First-principles data

crystal	space group	theory	E_f [eV per atom]	measured
CaLaPd	Pnma	r²SCAN	-0.53	-
LaBeB	P-6m2	r²SCAN	0.02	-
Pr2Pt2Te	R-3m	r2SCAN+rVV10	-1.32	-
NaOs3O9	P-3m1	GGA-PBEsol	-1.17	-
Cu2HgGeS4	I-4	r²SCAN	-0.36	-
CaHg2TiF6	Fm-3m	r2SCAN+rVV10	-2.98	-
InGaTe2	R3m	r²SCAN	-0.29	-
Tc	P-3m1	r2SCAN+rVV10	0.03	-
Ba3SrPb3Si	Imm2	r²SCAN	-0.68	-
Li3ClF6	Cm	HSE	-1.99	-
V2O5	Cc	r²SCAN	-2.46	V2O5 (Pmmn): formation enthalpy -370.6 kcal/mol (298.15 K)
Rh2CoGa	P4/mmm	r²SCAN	-0.34	-
MgZnSbN3	Cmc2_1	r2SCAN+rVV10	-0.28	-
CuAlBr4	P-42c	r2SCAN+rVV10	-0.96	-
BaPd12B4	Im-3	r²SCAN	-0.21	-
InGaSe2	R3m	r²SCAN	-0.66	-
K2S3	Cmc2_1	r²SCAN	-0.95	formation enthalpy -467.3 kJ/mol (powder, 298.15 K, National Bureau of Standards selected value from evaluated thermochemical measurements)
Li3PO2S2	P21/c	r²SCAN	-1.82	-
KIrO3	Pm-3m	r²SCAN	-1.06	-
ternary skutterudite Ge3Ir2Se3	-	r2SCAN+rVV10	-0.52	-
Ac3ZrBi2Sb3	P63/mcm	r2SCAN+rVV10	-1.17	-
WC-type TaN	-	r²SCAN	-1.34	TaN (phase not stated): formation enthalpy -1.26 eV/atom (298 K)
Ba2Sr4N3H3	Cm	r2SCAN+rVV10	-0.77	-
BiTi2PS2	R-3m	r²SCAN	-1.14	-